Formula & Symmetry & Case & Functional & Result & measured \\
\hline
CaSb$_{15}$Te$_{12}$ & R3m, No. 160 & - & r²SCAN & cell length a 8.624 angstrom; lattice constant c 43.34 angstrom & - \\
PtPdNi2 & R-3m & - & GGA-PBEsol & cell length a 2.649 angstrom; lattice constant c 50.86 angstrom & - \\
Al$_{8}$Mg$_{3}$Ca & P3m1, No. 156 & $\mathrm{Ge_{Al}}$ center (site 4 of 4), site fraction 1/24 & r²SCAN & cell length a 5.508 angstrom; lattice constant c 8.727 angstrom; average bond length at the dopant site (12 nearest neighbors) 2.965 angstrom; atomic volume change ΔΩ/Ω$_{0}$ -0.040 % & - \\
AlZr$_{2}$Si$_{2}$ & P$\bar{1}$, No. 2 & $\mathrm{Zn_{Al}}$ center, site fraction 1/6 & r²SCAN & cell length a 5.235 angstrom; b 5.324 angstrom; lattice constant c 7.236 angstrom; average bond length at the dopant site (4 nearest neighbors) 2.511 angstrom; atomic volume change ΔΩ/Ω$_{0}$ -0.226 % & - \\
Ga$_{2}$TiMg & P4/mmm, No. 123 & $\mathrm{Cd_{Mg}}$ center, site fraction 1/8 & r²SCAN & cell length a 4.086 angstrom; lattice constant c 3.894 angstrom; average bond length at the dopant site (12 nearest neighbors) 2.860 angstrom; atomic volume change ΔΩ/Ω$_{0}$ 0.463 % & - \\
full-Heusler SnNi$_{2}$Hf & - & - & r²SCAN & cell length a 6.227 angstrom & a = 6.24 Å (diffraction) \\
TlLaIn2Cl6 & R3 & - & GGA-PBEsol & cell length a 7.826 angstrom; volumetric mass density 3.883 g/cc; mean NN distance 2.866 angstrom; avg. distance from In to its 6 NNs 3.127 angstrom & - \\
PdCa$_{3}$Ba & I4mm, No. 107 & - & r²SCAN & cell length a 5.805 angstrom; lattice constant c 11.83 angstrom; volumetric mass density 3.031 g/cc; mean NN distance 2.898 angstrom; shortest interatomic distance 2.795 angstrom & - \\